Computed values

## ZrSiC2 (No. 156)
PBE results
V/N: 13.4 Å³ per atom

## Ti2CaBaO6 (No. 99), +1% strain applied along the [110] axis
MACE-MPA-0 (machine-learned potential) results
V/N: 12.7 Å³ per atom

## γ-tungsten(VI) oxide
PET-OMat-S (machine-learned potential) results
remark: doubtful
V/N: 14.3 Å³ per atom
observed: volume 13.24 Å³/atom (diffraction)

## AgCo (No. 187), (11-20) biaxial strain, ε = -2%
EAM (force field) results
V/N: 14.0 Å³ per atom